{"formula": "SnZnSe2", "sg": "R3m", "case": "at p = 4 GPa", "xc": "LDA", "mean atomic volume [Å³/atom]": 23.3}
{"formula": "PbSnO3", "sg": "Pnma", "xc": "HSE06", "mean atomic volume [Å³/atom]": 13.4, "expt.": "PbSnO3 (Fd-3m): volume = 15.39 Å³/atom (diffraction)"}
{"formula": "BaCd2AgZn", "sg": "Fmm2", "xc": "r2SCAN", "mean atomic volume [Å³/atom]": 25.6}
{"formula": "Ba2Bi3", "sg": "Immm", "case": "-1% biaxial strain in the (001) plane", "xc": "r²SCAN+D3(BJ)", "mean atomic volume [Å³/atom]": 38.0, "expt.": "unstrained Ba2Bi3 (Immm): volume = 38.43 Å³/atom (293 K, diffraction)"}
{"formula": "BaCaSe2", "sg": "R-3m", "xc": "LDA", "mean atomic volume [Å³/atom]": 29.1}
{"formula": "SrAg2GeS2Se2", "sg": "C2", "xc": "PBEsol", "mean atomic volume [Å³/atom]": 23.2}
{"formula": "PdSn2", "sg": "Pnnm", "xc": "HISS+SOC", "mean atomic volume [Å³/atom]": 22.1, "expt.": "PdSn2 (I41/acd): volume = 21.37 Å³/atom (diffraction)"}
{"formula": "zincblende SiGe", "xc": "GFN1-xTB (tight binding)", "mean atomic volume [Å³/atom]": 23.1}
{"formula": "V3Si5Ge", "sg": "C2", "xc": "MACE-MPA-0 (machine-learned potential)", "mean atomic volume [Å³/atom]": 12.9}
{"formula": "Rb2KTlI4", "sg": "P2/m", "xc": "r2SCAN", "mean atomic volume [Å³/atom]": 47.4}
{"formula": "LN-type ZnTiO3", "xc": "r²SCAN+D3(BJ)-ATM", "mean atomic volume [Å³/atom]": 10.2}
{"formula": "Cs2NaAsBrCl5", "sg": "I4mm", "xc": "r2SCAN", "mean atomic volume [Å³/atom]": 30.1}
{"formula": "Pb2SSe", "sg": "I41/amd", "case": "at p = 2 GPa", "xc": "vdW-DF2", "mean atomic volume [Å³/atom]": 29.9}
{"formula": "Sn6STe5", "sg": "P-3m1", "xc": "PET-OMat-S (machine-learned potential)", "mean atomic volume [Å³/atom]": 31.4}
{"formula": "In2GaAl2N5", "sg": "I-4m2", "xc": "PBEsol", "mean atomic volume [Å³/atom]": 12.5}
{"formula": "FeTaF6", "sg": "Fm-3m", "case": "+1% uniaxial strain along [001]", "xc": "r²SCAN+rVV10", "mean atomic volume [Å³/atom]": 16.2}